Simulation summary

LiV6O7 in #148 | HSE06 | ΔHf -2.50 eV atom⁻¹
Zr3Ta2Ga3C in Cmcm, (312) surface | r²SCAN | vacuum work function 3.77 eV
SrTm2O4 in #63 | HSE06 (remark: 4f levels left out) | calculated lowest direct bandgap 4.87 eV | calculated band gap in the presence of spin-orbit coupling 4.79 eV
HgSi2O4 in #74 | HSE06 | ΔHf -2.46 eV atom⁻¹
YScS3 in #161 | r²SCAN | volume per atom 23.1 Å3/atom
Pd3Se in Cmcm | r²SCAN | theoretical density 9.93 g/cm^3 | decomposition energy (negative if stable) 20 meV atom⁻¹ | cohesive energy per atom 3.90 eV atom⁻¹ | DOS at the Fermi level 0.26 per eV per atom
Cd3SiO5 (211) surface in #132 | r²SCAN (remark: may be polar) | surface energy γ 0.80 J/m²
Zn7SnGe8O24 in #6 | r2SCANh | calculated energy gap 1.15 eV
Hg2OCl2 in P-1 | r2SCAN+D4 | volume per atom 23.3 Å3/atom
PdPbGe in #198 | r²SCAN | theoretical density 9.50 g/cm^3 | decomposition energy (negative if stable) 160 meV atom⁻¹ | cohesive energy per atom 3.71 eV atom⁻¹ | DOS at the Fermi level 0.45 per eV per atom
K2AlICl4 in Pbcm | r2SCAN+rVV10 | theoretical density 2.40 g/cm^3 | decomposition energy (negative if stable) 33 meV atom⁻¹ | cohesive energy per atom 3.49 eV atom⁻¹
LiSr4B3N6 in #229 | PBEsol | volume per atom 14.4 Å3/atom [observed: volume = 14.80 Å³/atom (diffraction)]
Ba5BiSc2O7 in #123 | r²SCAN | theoretical density 5.96 g/cm^3 | decomposition energy (negative if stable) -4 meV atom⁻¹ | cohesive energy per atom 5.67 eV atom⁻¹ | DOS at the Fermi level 0.06 per eV per atom
YZr4O9 in #1 | r2SCAN+rVV10 (remark: the magnetic order is undecided) | magnetic moment 0.07 μB/atom
In15IrMo8O48 in Cmm2 | r2SCANh | theoretical density 6.59 g/cm^3
TlDyTe2 in #166 | r2SCAN+rVV10 | shear modulus G 22 GPa | Young modulus 56 GPa
Cs2Zr9Ru12Al5Sn2 in #115 | PBEsol | theoretical density 7.54 g/cm^3 | decomposition energy (negative if stable) 87 meV atom⁻¹ | DOS at the Fermi level 0.59 per eV per atom
RhPd2Au3Be4 in #38 | r²SCAN | theoretical density 12.45 g/cm^3 | decomposition energy (negative if stable) 69 meV atom⁻¹ | cohesive energy per atom 4.28 eV atom⁻¹ | DOS at the Fermi level 0.20 per eV per atom
stannite Cu2CdGeSe4 in #121 | HSE06 | volume per atom 23.4 Å3/atom
Cs2TiI6 in #225 | HSE06 with spin-orbit coupling | difference between the direct and fundamental band gaps (HSE06+SOC) 0.05 eV | decrease in the HSE06 bandgap on including SOC 0.16 eV
Co8Pt3 in #12 | r²SCAN | calculated energy gap 0.00 eV
LaPd in #63 | r²SCAN | volume per atom 25.6 Å3/atom
Lu4Hf3S12 in #12 | HSE06 | calculated lowest direct bandgap 2.80 eV | calculated band gap in the presence of spin-orbit coupling 2.30 eV
LiAl2TaW2N6 in C2221 | r²SCAN | volume per atom 9.2 Å3/atom